DFT results

Compound, Symmetry, System, Functional, Remark, Result, experiment
GeTe, -, ultrathin sheet, DFT-PBE, -, VBM depth below vacuum 4.29 eV, -
WMoIrCo₄Cu, Pm, -, DFT (LDA), -, DOS within ~0.4 eV of EF 0.904 states/eV per atom, -
Al₇P₄As₃, R3m, "neutral As monovacancy (V_As) (site 3 of 3), 42-atom cell", DFT-r2SCAN, doubtful, total spin magnetic moment of the cell 0.111 μ_B; maximum site-projected spin moment 0.010 μ_B, -
chalcopyrite CuGaS₂, -, "(110) face, 7.5 Å film", DFT-r2SCAN, -, VBM depth below vacuum 5.47 eV, -
LaFeO₃, Pm3̄m, -, DFT-r2SCAN, doubtful, cell volume per atom 11.7 A^3/atom, LaFeO3 (Pnma): volume 12.11 Å³/atom (diffraction)
Ta₂W, P4/mmm, "(110) face, 9.2 Å film", DFT-PBE, -, surface energy 2.63 J m-2, -
KO₃Br, R3m, "(112̄0) face, 9.1 Å film", DFT-PBE, -, average distance from each atom to its closest neighbor 1.906 Å; z_max − z_min of the slab's atomic positions 7.869 Å; shortest nearest-neighbor distance 1.680 Å, -
AlSb, Cmcm, "(100) surface, 5.5 Å film", DFT-PBEsol, -, surface energy 0.41 J m-2, -